2H-CrSe2 | DFT-HSE06 | computed VBM–CBM gap: 0.37 eV [experiment: CrSe2 (1H (trigonal prismatic) monolayer, P63/mmc): band gap 0.75 eV (monolayer, film, nanostructure, scanning tunneling spectroscopy)]
LaNi12 in I4/mmm | DFT-r2SCAN | computed VBM–CBM gap: 0.00 eV